DFT results

According to LDA, defect chalcopyrite HgGa2S4 (I-4) has a m_e* of 0.18 m_e. At the PBE+D3 level, antifluorite Na2O (P = 5 GPa) shows a m_e* of 0.35 m_e. According to LDA, 2H-SnS2 (P-3m1) has a m_e* of 0.35 m_e. At the rVV10 level, tetragonal B2NP (#122) (under biaxial strain of +1% in the (110) plane) shows a m_e* of 0.36 m_e. According to mBJ, ZrOS (P213) has a m_e* of 1.06 m_e. According to mBJ, rhombohedral KRhO2 (#166) (remark: doubtful) has a m_e* of 3.11 m_e. When unstrained CdTe (F-43m) is measured, the electron mass is 0.11 m_e (298 K). According to PW91, CdTe ((001)-plane biaxial strain: +3.6%, cell clamped out of plane) has a m_e* of 0.04 m_e. According to r2SCAN+D4, zinc-blende AlP has a m_e* of 0.32 m_e. Experiment gives Si (phase not stated) an electron mass of 0.19 m_e (lowest value of the anisotropic mass). At the PBEsol level, hexagonal diamond Si (#194) (remark: doubtful: the gap is so narrow that the bands may be inverted) shows a m_e* of 0.27 m_e. As measured, unstrained SnO2 (P42/mnm) has an electron mass of 0.3 m_e (density-of-states). According to PBE, rutile SnO2 (P42/mnm) (+3% biaxial strain in the (001) plane) has a m_e* of 0.19 m_e. According to rev-vdW-DF2, B1 BaS has a m_e* of 0.44 m_e. According to AM05, PbFCl-type BaFCl has a m_e* of 0.56 m_e. At the PBE+D4 level, InGa2AlAs4 (P-4m2) shows a m_e* of 0.03 m_e. According to PBE+D3, tetragonal InGa2AlP4 (#115) (remark: doubtful) has a m_e* of 0.13 m_e. Experimentally, unstrained GaP (F-43m) has an electron mass of 0.35 m_e (298 K). According to AM05, zinc-blende GaP (F-43m) (-1.6% biaxial strain in the (001) plane) has a m_e* of 0.30 m_e. At the PBEsol+D3(BJ) level, AlN shows a m_e* of 0.30 m_e. When ZnS (F-43m) is measured, the electron mass is 0.2 m_e (infrared cyclotron resonance in pulsed fields). At the LDA level, zinc-blende ZnS shows a m_e* of 0.17 m_e. At the LDA level, tetragonal CdZnS2 (#115) shows a m_e* of 0.12 m_e. At the AM05 level, trigonal GaBNP (#156) shows a m_e* of 0.24 m_e. According to PBE, rhombohedral ZnGeN2 (#166) has a m_e* of 0.40 m_e. At the PBE level, cubic HfNiGe (#216) shows a m_e* of 0.63 m_e. According to AM05, K2PdC2 (P-3m1) (+1.5% uniaxial strain along [0001]) has a m_e* of 0.40 m_e. According to r²SCAN, tetragonal SiGeO4 (#109) has a m_e* of 0.36 m_e. At the LDA level, rhombohedral NaNbN2 (#166) shows a m_e* of 0.57 m_e.